Calculated properties

As3Mo2 (space group C2/m, No. 12), -2% uniaxial strain along [001] by DFT (PBEsol) => electronic density of states near the Fermi level (within about 0.2 eV) 0.404 states/eV per atom, strain energy E_s 4.090 meV atom⁻¹, σ (uniaxial, tension positive) -3.785 GPa
CoGaV2 (space group Immm, No. 71), +3.38% shear strain between [001] and [010] by r2SCAN meta-GGA => electronic density of states near the Fermi level (within about 0.2 eV) 0.914 states/eV per atom, mean magnitude of the group velocity on the Fermi surface 2.549 10⁵ m/s, strain energy E_s 4.176 meV atom⁻¹, τ_shear 3.200 GPa
manganese disulfide (space group Fmm2, No. 42) by r2SCAN+D3(BJ) => electronic density of states near the Fermi level (within about 0.2 eV) 0.328 states/eV per atom, mean magnitude of the group velocity on the Fermi surface 3.929 10⁵ m/s, spin polarisation of the electronic states near the Fermi level 97.37 %, largest local spin magnetic moment μ_spin 3.362 Bohr magnetons; vs experiment: MnS2 (pyrite, Pa-3): ordered moment 5 μB (for Mn)
Ag4Al (space group R-3m, No. 166), on the lattice of Ag4Sn by DFT (PBEsol) => electronic density of states near the Fermi level (within about 0.2 eV) 0.299 states/eV per atom
chromium(III) telluride (space group R-3, No. 148) by MS-B86bl => electronic density of states near the Fermi level (within about 0.2 eV) 0.218 states/eV per atom, spin polarisation of the electronic states near the Fermi level 80.30 %, largest local spin magnetic moment μ_spin 3.220 Bohr magnetons; vs experiment: Cr2Te3 (trigonal, Cr-deficient NiAs-type, P-31c): ordered moment 2.6 μB (for Cr, neutron diffraction)
La4SnAsTe2 (space group P2/m) by DFT-LDA => electronic density of states near the Fermi level (within about 0.2 eV) 0.341 states/eV per atom
Al2Cr5Ti (space group P-4m2, No. 115), on the lattice of TiCr5Ga2 by r2SCAN meta-GGA => electronic density of states near the Fermi level (within about 0.2 eV) 0.709 states/eV per atom
Sc3CoPb3Ge2 (space group P-62m), on the lattice of Sc3CoGa3Ge2 by DFT (PBEsol) => electronic density of states near the Fermi level (within about 0.2 eV) 0.570 states/eV per atom, c11 208.8 GPa, c12 339.3 GPa, c13 131.9 GPa, c33 244.2 GPa, c44 48.94 GPa
scandium digermanide (space group Cmcm, No. 63), -1.6% biaxial strain in the (001) plane by DFT (PBEsol) => electronic density of states near the Fermi level (within about 0.2 eV) 0.367 states/eV per atom, strain energy E_s 5.007 meV atom⁻¹, mean in-plane stress (negative in compression) -2.897 GPa
Ga4Pd2Sc (space group R-3m, No. 166), -2% uniaxial strain along [11-20] by r2SCAN meta-GGA => electronic density of states near the Fermi level (within about 0.2 eV) 0.331 states/eV per atom, strain energy E_s 2.348 meV atom⁻¹, σ (uniaxial, tension positive) -2.233 GPa
BaCdGa2Pt (space group I-4m2, No. 119), -1.5% uniaxial strain along [110] by DFT-LDA => electronic density of states near the Fermi level (within about 0.2 eV) 0.641 states/eV per atom
Mg2Pt2Si3 (space group C2/m, No. 12), on the lattice of Mg2Ni2Si3 by DFT (PBEsol) => electronic density of states near the Fermi level (within about 0.2 eV) 0.251 states/eV per atom
Si3Ta2 (space group C2/m, No. 12), on the lattice of Ta2Al3 by optB88-vdW => electronic density of states near the Fermi level (within about 0.2 eV) 0.349 states/eV per atom
Au2InBi (space group P4/mmm), -2.25% uniaxial strain along [100], other dimensions held by vdW-DF-C09 => electronic density of states near the Fermi level (within about 0.2 eV) 0.420 states/eV per atom, mean magnitude of the group velocity on the Fermi surface 10.18 10⁵ m/s
Sc3Si2Sn3 (space group P-62m, No. 189) by DFT (PBEsol) => electronic density of states near the Fermi level (within about 0.2 eV) 0.578 states/eV per atom
Ca2MgPd4Al3 (space group P-4m2) by DFT (PBEsol) => electronic density of states near the Fermi level (within about 0.2 eV) 0.461 states/eV per atom
CoNi7 (space group R-3m, No. 166), on the lattice of Mn7Co by r2SCAN meta-GGA (remark: doubtful: a control may not isolate what it is meant to, or may not be quite as described) => electronic density of states near the Fermi level (within about 0.2 eV) 1.220 states/eV per atom, spin polarisation of the electronic states near the Fermi level -73.93 %, c11 161.1 GPa, c12 56.27 GPa, c13 15.87 GPa, c33 204.0 GPa
AsCrNi6 (space group P4/mmm, No. 123), on the lattice of CrNi6Sb by MVS (remark: doubtful: the cells may be in different spin or electronic states, so their differences needn't come from the stated change) => electronic density of states near the Fermi level (within about 0.2 eV) 0.922 states/eV per atom, spin polarisation of the electronic states near the Fermi level -7.65 %
Ag6CuSb2 (space group P-62m, No. 189) by r2SCAN meta-GGA (remark: doubtful) => electronic density of states near the Fermi level (within about 0.2 eV) 0.319 states/eV per atom
HfMo2N2Ti (space group Pm, No. 6), +4.5% shear strain between [001] and [010] by LAK => electronic density of states near the Fermi level (within about 0.2 eV) 0.422 states/eV per atom
CaGeHg (space group P4/nmm, No. 129) by SCAN => electronic density of states near the Fermi level (within about 0.2 eV) 0.274 states/eV per atom
AlInPSb (space group P21/m, No. 11), +2% biaxial strain in the (001) plane by TPSS => electronic density of states near the Fermi level (within about 0.2 eV) 0.323 states/eV per atom
As2CuIrLa2O2 (space group P-4m2, No. 115), -1.5% biaxial strain in the (001) plane by HSE06 hybrid DFT => electronic density of states near the Fermi level (within about 0.2 eV) 0.296 states/eV per atom
SrIr3Ga2 (space group P6/mmm) by DFT-LDA (remark: doubtful) => electronic density of states near the Fermi level (within about 0.2 eV) 0.530 states/eV per atom